Computed values

trigonal AuSbPF (No. 156) by PBE+D3(BJ) -> formation enthalpy -0.29 eV atom⁻¹
Sc5In2N7 (C2/m) by PET-OMat-S (machine-learned potential) (remark: without LO-TO splitting) -> highest optical phonon frequency at Γ 591 1/cm
polar orthorhombic ZrO2, uniaxially strained by -1.6% along [001] by r2SCAN0 -> theoretical smallest direct gap 6.803 eV [measured: unstrained ZrO2 (monoclinic, P21/c): smallest direct gap = 5.3 eV (electron energy loss spectroscopy)]
orthorhombic ordered Ba0.5Sr0.5PbO3 (No. 44) by MACE-MPA-0 (machine-learned potential) -> frequency of the lowest Γ-point optical mode (negative values denote imaginary frequencies) -49.96 1/cm
monoclinic PdPtGeSi (No. 6) by PET-OMat-S (machine-learned potential) (remark: without LO-TO splitting) -> highest optical phonon frequency at Γ 363 1/cm
cubic Pb3GeSe4 (No. 221) by PET-MAD-S 1.6 (machine-learned potential) -> formation enthalpy -0.50 eV atom⁻¹
monoclinic HfMo3N4 (No. 12), uniaxially strained by +2.4% along [100] by MACE-MPA-0 (machine-learned potential) -> mean atomic volume 10.7 Å³ per atom
monoclinic ordered ZrS0.75SeTe0.25 (No. 8) by r2SCAN+D3(BJ) -> ρ 4.967 g/cm^3, nearest-neighbor distance averaged over all atoms 2.632 Å, lattice constant a 26.70 Å, cell parameter along the b axis 3.670 Å, c-axis length 6.354 Å, conventional unit cell angle β 103.7 °
Ge3Si (P-3m1), +2% biaxial strain in the (11-20) plane, other dimensions held by LDA -> frequency of the lowest Γ-point optical mode (negative values denote imaginary frequencies) 51.43 1/cm
HfNb4N5 (Immm), at 5 GPa by GGA-PBEsol -> DOS near EF (about ±0.2 eV) 0.341 states/eV per atom
hexagonal TaWSe4 (No. 187) by LDA (VWN) -> theoretical band gap 0.00 eV
rutile MgF2 (No. 136), -2% (001) biaxial strain by GW (G₀W₀@PBE) -> theoretical band gap 11.30 eV [measured: unstrained MgF2 (P42/mnm): band gap = 12.4 eV (reflectance)]
graphite (C) (No. 194), -1.6% (0001) biaxial strain by GFN1-xTB (tight binding) -> frequency of the lowest Γ-point optical mode (negative values denote imaginary frequencies) 20.90 1/cm
monoclinic CuGa2Al3O8 (No. 8) by GGA-PBE (remark: doubtful: the gap is so narrow that the bands may be crossed or inverted) -> theoretical band gap 0.02 eV
trigonal ordered W0.5Mo0.5S1.5Se0.5 (No. 156), -2% (0001) biaxial strain by PBE+D3(BJ) -> mean atomic volume 17.3 Å³ per atom
trigonal Cu5ZnO6 (No. 164) by GGA-PBEsol -> mean atomic volume 9.2 Å³ per atom